According to r²SCAN, orthorhombic InNbTeO5(TeO3) in Pca2_1 has an atomic volume of 13.4 Å3/atom. Experimentally, it has a volume of 13.19 Å³/atom (298 K, diffraction).
According to r2SCAN+rVV10, orthorhombic Ba3Pt2Bi3 in Cmcm has an atomic volume of 31.1 Å3/atom.
According to r2SCAN+rVV10, orthorhombic Sc5Ge2Te2 in Cmce has an atomic volume of 21.7 Å3/atom.
According to r2SCAN+rVV10, vacancy-ordered double perovskite Rb2TiCl6 in Fm-3m has an atomic volume of 26.5 Å3/atom. When it is measured, the volume is 27.13 Å³/atom (diffraction).
According to r²SCAN, orthorhombic Ca2Ni3Ga5 in Ibam has an atomic volume of 16.7 Å3/atom.
At the r²SCAN level, MnCo3Al2 in P4/mmm shows an atomic volume of 11.5 Å3/atom.
At the GGA-PBEsol level, tetragonal BaMg12 in I4/mmm shows an atomic volume of 25.1 Å3/atom.
At the r²SCAN level, monoclinic La2Pt4B in C2/m shows an atomic volume of 18.9 Å3/atom.
According to r²SCAN, orthorhombic HfMnGe in Pnma has an atomic volume of 16.5 Å3/atom.
At the r²SCAN level, tetragonal YRh2Ge2 in I4/mmm shows an atomic volume of 17.4 Å3/atom. Experimentally, YRh2Ge2 (I4/mmm) has a volume of 17.18 Å³/atom (diffraction).
According to r²SCAN, monoclinic Nb2Te2Se in C2/m has an atomic volume of 23.6 Å3/atom.
At the r2SCAN+rVV10 level, rhombohedral In6WO12 in R-3 shows an atomic volume of 12.2 Å3/atom. When it is measured, the volume is 12.19 Å³/atom (diffraction).